r2SCAN run on Sr5Ru2N7 (space group No. 2) finished: gap slope with pressure = 0.4 meV/GPa, theoretical gap slope with log volume = -0.03 eV, theoretical least direct gap slope with log volume = 0.04 eV, log moment slope with log volume = 0.55, hydrostatic bulk modulus = 74.1 GPa
r²SCAN+rVV10 run on Li2TeO3 (space group C2/c) finished: gap slope with pressure = -130 meV/GPa, theoretical gap slope with log volume = 2.85 eV, theoretical least direct gap slope with log volume = 2.73 eV, hydrostatic bulk modulus = 21.9 GPa
r2SCAN run on BeAl2Se4 (space group I-4) finished: gap slope with pressure = -48.3 meV/GPa, theoretical gap slope with log volume = 2.48 eV, theoretical least direct gap slope with log volume = 2.57 eV, hydrostatic bulk modulus = 51.3 GPa
r²SCAN+rVV10 run on C8H14N4O (space group P-1) finished: gap slope with pressure = -11.6 meV/GPa, theoretical gap slope with log volume = 0.13 eV, theoretical least direct gap slope with log volume = 0.50 eV, hydrostatic bulk modulus = 11.2 GPa
r2SCAN run on Ca6ZrO8 (space group No. 225) finished: gap slope with pressure = 0.3 meV/GPa, theoretical gap slope with log volume = -0.04 eV, theoretical least direct gap slope with log volume = -0.04 eV, hydrostatic bulk modulus = 108 GPa
r²SCAN+rVV10 run on K2Sb4S7 (space group No. 15) finished: gap slope with pressure = -164 meV/GPa, theoretical gap slope with log volume = 3.64 eV, theoretical least direct gap slope with log volume = 3.06 eV, hydrostatic bulk modulus = 22.1 GPa
r²SCAN+U run on Fe10O11 (space group No. 2) finished: gap slope with pressure = -16.7 meV/GPa, theoretical gap slope with log volume = 2.68 eV, log moment slope with log volume = 0.11, hydrostatic bulk modulus = 160 GPa
r²SCAN+rVV10 run on Rb2SnAs2 (space group No. 72) finished: gap slope with pressure = 140 meV/GPa, theoretical gap slope with log volume = -2.96 eV, theoretical least direct gap slope with log volume = -3.67 eV, hydrostatic bulk modulus = 21.2 GPa
r²SCAN+rVV10 run on C16H10FNOS (space group P-1) finished: gap slope with pressure = -160 meV/GPa, theoretical gap slope with log volume = 1.67 eV, theoretical least direct gap slope with log volume = 1.59 eV, hydrostatic bulk modulus = 10.4 GPa
r2SCAN run on Ca2ZnAs2 (space group No. 36) finished: gap slope with pressure = -27.2 meV/GPa, theoretical gap slope with log volume = 1.37 eV, theoretical least direct gap slope with log volume = -2.16 eV, hydrostatic bulk modulus = 50.3 GPa
r²SCAN+rVV10 run on InSbS (space group No. 8) finished: gap slope with pressure = -22.7 meV/GPa, theoretical gap slope with log volume = 0.72 eV, theoretical least direct gap slope with log volume = 0.10 eV, hydrostatic bulk modulus = 31.9 GPa
r²SCAN+U run on Ruddlesden-Popper K3Mn2F7 finished: gap slope with pressure = 8.3 meV/GPa, theoretical gap slope with log volume = -0.46 eV, theoretical least direct gap slope with log volume = -0.47 eV, log moment slope with log volume = 0.06, hydrostatic bulk modulus = 55.0 GPa
r²SCAN+rVV10 run on C9H16N2O4S (space group No. 4) finished: gap slope with pressure = -13.3 meV/GPa, theoretical gap slope with log volume = 0.29 eV, theoretical least direct gap slope with log volume = 0.20 eV, hydrostatic bulk modulus = 22.0 GPa
r²SCAN+rVV10 run on SrCaTeSe (space group No. 160) finished: gap slope with pressure = -62.6 meV/GPa, theoretical gap slope with log volume = 2.75 eV, theoretical least direct gap slope with log volume = 1.67 eV, hydrostatic bulk modulus = 43.9 GPa
r2SCAN run on Al2Sn2S5 (space group No. 33) finished: gap slope with pressure = -116 meV/GPa, theoretical gap slope with log volume = 3.06 eV, theoretical least direct gap slope with log volume = 3.57 eV, hydrostatic bulk modulus = 26.3 GPa
r2SCAN run on BaGd2PtO5 (space group No. 127) finished: gap slope with pressure = 5.2 meV/GPa, theoretical gap slope with log volume = -0.74 eV, theoretical least direct gap slope with log volume = -1.22 eV, log moment slope with log volume = 0.02, hydrostatic bulk modulus = 144 GPa
r2SCAN run on CsBeH3 (space group No. 12) finished: gap slope with pressure = -72.0 meV/GPa, theoretical gap slope with log volume = 0.93 eV, theoretical least direct gap slope with log volume = 0.14 eV, hydrostatic bulk modulus = 13.0 GPa
r2SCAN run on SbB3O6 (space group C2) finished: gap slope with pressure = -45.1 meV/GPa, theoretical gap slope with log volume = 1.82 eV, hydrostatic bulk modulus = 40.4 GPa
r2SCAN run on langasite-type La3Ga5SnO14 finished: gap slope with pressure = 38.6 meV/GPa, theoretical gap slope with log volume = -5.27 eV, theoretical least direct gap slope with log volume = -5.10 eV, hydrostatic bulk modulus = 137 GPa
r2SCAN run on KCd4V3O12 (space group No. 9) finished: gap slope with pressure = 10.9 meV/GPa, theoretical gap slope with log volume = -1.01 eV, theoretical least direct gap slope with log volume = -1.45 eV, hydrostatic bulk modulus = 92.9 GPa
r2SCAN run on rhombohedral Al4C3 finished: gap slope with pressure = -1.5 meV/GPa, theoretical gap slope with log volume = 0.26 eV, theoretical least direct gap slope with log volume = 0.17 eV, hydrostatic bulk modulus = 171 GPa; vs lab value: bulk modulus = 233 GPa
r²SCAN+U run on MgMn2O4 (space group No. 88) finished: gap slope with pressure = 1.2 meV/GPa, theoretical gap slope with log volume = -0.20 eV, theoretical least direct gap slope with log volume = 0.03 eV, log moment slope with log volume = 0.20, hydrostatic bulk modulus = 161 GPa; vs lab value: MgMn2O4 (tetragonal spinel, I41/amd): bulk modulus = 156 GPa (high-pressure synchrotron powder XRD)
r2SCAN run on FePSe (space group P21/c) finished: gap slope with pressure = 11.4 meV/GPa, theoretical gap slope with log volume = -1.67 eV, theoretical least direct gap slope with log volume = -1.82 eV, hydrostatic bulk modulus = 146 GPa
r²SCAN+rVV10 run on As2P (space group No. 8) finished: gap slope with pressure = -131 meV/GPa, theoretical gap slope with log volume = 3.17 eV, theoretical least direct gap slope with log volume = 3.44 eV, hydrostatic bulk modulus = 24.1 GPa
r2SCAN run on Zr6CCl14 (space group No. 64) finished: gap slope with pressure = -12.1 meV/GPa, theoretical gap slope with log volume = 0.29 eV, theoretical least direct gap slope with log volume = 0.09 eV, hydrostatic bulk modulus = 24.0 GPa
r²SCAN+rVV10 run on delta-RbPbI3 finished: gap slope with pressure = -53.3 meV/GPa, theoretical gap slope with log volume = 0.88 eV, theoretical least direct gap slope with log volume = 0.48 eV, hydrostatic bulk modulus = 16.5 GPa
r²SCAN+U run on Ba2Nd2Fe4O11 (space group No. 65) (remark: 4f levels left out; 4f moments left out) finished: gap slope with pressure = -7.2 meV/GPa, theoretical gap slope with log volume = 1.14 eV, log moment slope with log volume = 0.14, hydrostatic bulk modulus = 159 GPa
r2SCAN run on Ag3AuSe2 (space group No. 155) finished: gap slope with pressure = -23.6 meV/GPa, theoretical gap slope with log volume = 1.35 eV, theoretical least direct gap slope with log volume = 1.10 eV, hydrostatic bulk modulus = 57.1 GPa
r2SCAN run on Zn3WN4 (space group No. 31) finished: gap slope with pressure = 24.3 meV/GPa, theoretical gap slope with log volume = -3.93 eV, hydrostatic bulk modulus = 162 GPa
r2SCAN run on GaAl3O6 (space group No. 148) finished: gap slope with pressure = 47.7 meV/GPa, theoretical gap slope with log volume = -12.0 eV, theoretical least direct gap slope with log volume = -12.0 eV, hydrostatic bulk modulus = 251 GPa
r²SCAN+rVV10 run on K3Os(SO2)(CN)4·H2O (space group No. 2) finished: gap slope with pressure = 38.9 meV/GPa, theoretical gap slope with log volume = -1.18 eV, theoretical least direct gap slope with log volume = -1.18 eV, hydrostatic bulk modulus = 30.4 GPa
r2SCAN run on Ba5Si2N6 (space group No. 19) finished: gap slope with pressure = 40.5 meV/GPa, theoretical gap slope with log volume = -2.72 eV, theoretical least direct gap slope with log volume = -3.43 eV, hydrostatic bulk modulus = 67.2 GPa